We ran HSE06@PBE on an isolated sheet of 2H-WTe2 (No. 194) (4-layer slab) and found that its electron affinity is 3.5 eV.

When an isolated sheet of MoSn2S6 (No. 12) (2-layer slab) is calculated with rev-vdW-DF2, the density of states within about 0.2 eV of the Fermi level is 0.259 states/eV per atom and the largest spin moment on one atom is 0.000 μB.

When the (111) facet of Au (film thickness 16.5 Å) is calculated with r²SCAN+D3(BJ), the density of states within about 0.2 eV of the Fermi level is 0.282 states/eV per atom.

We ran SevenNet-l3i5 (machine-learned potential) on RuNiGe2 (Pmn21) and found that its lowest optical phonon at the zone centre (negative if imaginary) is 94.37 cm⁻¹.

When the (010) facet of AlBN2 (No. 8) (film thickness 5.4 Å) is calculated with optB88-vdW, the theoretical smallest direct gap is 2.203 eV.

When Sc3AlO6 (No. 146) is calculated with PBE0, the theoretical band gap is 7.1 eV.

When the (010) facet of Hf4ZrC2N3 (No. 44) (film thickness 6.9 Å) is calculated with DFT (PBE), the surface energy is 1.5 J/m².

We ran r²SCAN+rVV10 on Bi2Te3 (No. 166) and found that its volume is 35 Å³ per atom. In experiments on it, the volume is 33.87 Å³/atom (diffraction).

When RbAlHf2S4O2 (No. 65) is calculated with SevenNet-l3i5+D3(BJ) (machine-learned potential) (remark: doubtful: the cell and its end members may not have kept one structure), the energy of mixing from RbAlHf2O6 and RbAlHf2S6 in the P4/mmm structure is 18.23 meV/atom.

When a neutral W interstitial in NbW2MoS8 (P-6m2) (36-atom cell, from the pure elements) is calculated with r²SCAN+rVV10 (remark: doubtful: the cells may differ in a second way, such as a distortion that only some of them made, so their differences needn't come from the stated change), the formation energy is 3.3 eV.

When the (11-20) facet of CdInAlO4 (No. 160) (film thickness 6.7 Å) is calculated with DFT (PBE), the surface energy is 0.7 J/m².

When Ta3HfNbC5 (Cm) is calculated with MACE-MPA-0 (machine-learned potential), the volume is 12 Å³ per atom.

When a neutral Zn antisite on the Cd site in CdZn2Te3 (No. 156) (supercell of 24 atoms) is calculated with r2SCAN meta-GGA, the mean outward shift of the defect site's first shell of neighbours is -0.136 Å and the largest shift of a host atom is 0.172 Å.

We ran rSCAN on a slab model of the (111) surface of NiSi2 (thickness of about 12 Å, with substitution of the outermost Si by Cu) and found that its density of states within about 0.2 eV of the Fermi level is 0.286 states/eV per atom.

We ran DFT (PBEsol) on the (111) facet of CaF2-type CoSi2 (film thickness 15.3 Å) and found that its surface energy is 1.7 J/m².

When KNaH2 (P4/mmm) is calculated with DFT (PBE), the volume is 19 Å³ per atom.

We ran DFT (PBEsol) on the (110) surface of TaAs (I41md) (4.9 Å film) and found that its work function is 4.7 eV.

We ran DFT (PBEsol) on the (001) facet of ZrGe2 (No. 63) (film thickness 9.4 Å) and found that its mean distance to the nearest neighbour is 2.631 Å, its distance between the film's outermost nuclei is 7.763 Å and its shortest distance between two atoms is 2.506 Å.

When L12 LaPb3 (Pm-3m) is calculated with PBE+D3(BJ), the bulk modulus is 54 GPa.

When the (001) surface of Ti (Fm-3m) (6.1 Å film) is calculated with spline MEAM (force field), the surface energy is 1.5 J/m². Experiment gives Ti (phase not stated) a mean surface energy of 1.69 J/m² (at the melting point).

When the (10-10) facet of ZnO (film thickness 5.7 Å) is calculated with PBEsol+D3, the electron affinity is 4.4 eV. As measured, the (10-10) surface of ZnO (P63mc) has an electron affinity of 4.6 eV ((10-10) face).

When BiNbSe4 (No. 31) is calculated with DFT-LDA, the theoretical band gap is 0.0 eV.

We ran DFT-LDA on an isolated sheet of Pb3GeS4 (remark: doubtful) and found that its electron affinity is 2.9 eV.

When substitutional Bi on the Sr site in SrTiO3 (No. 123) ((001)-oriented, in-plane biaxial strain of +1%, 1 of 6 sites doped) is calculated with RPBE (remark: doubtful: it includes the strain energy of another functional's geometry), the substitution energy is 5.6 eV.

We ran HSE06+D3(BJ)-ATM on substitutional Sn on the Sc site in ScGaO3 (No. 161) (25% Sn doping) (remark: doubtful) and found that its net spin moment of the cell is 1 μB.

When a neutral Mg antisite on the Cd site in Mg2CdZnO4 (No. 166) (supercell of 32 atoms) is calculated with DFT (PBEsol), the mean outward shift of the defect site's first shell of neighbours is -0.119 Å and the largest shift of a host atom is 0.121 Å.

When a sheet of Sb2Te3 (R-3m) (3 layers) is calculated with r2SCAN meta-GGA, the ionization potential is 4.6 eV.

When the (001) facet of B20 MnSi (film thickness 6.7 Å) is calculated with r2SCAN meta-GGA (remark: doubtful), the work function is 4.5 eV.

We ran HSE06 hybrid DFT on the (11-20) facet of Ga2AlAs2Sb (No. 156) (film thickness 8.2 Å) and found that its ionization potential is 5.3 eV.

We ran PW91 on a slab model of the (0001) surface of VSi2 (slab thickness of about 8 Å) and found that its net magnetic moment is 0.2 μB per atom.

When the (100) surface of Hf3ZrN4 (Imm2) (6.3 Å film) is calculated with DFT (PBE), the density of states within about 0.2 eV of the Fermi level is 0.600 states/eV per atom.

When a neutral Rb vacancy (8-fold site) in Rb2Bi3 (No. 69) (supercell of 30 atoms) is calculated with DFT (PBE), the density of states within about 0.4 eV of the Fermi level is 0.431 states/eV per atom.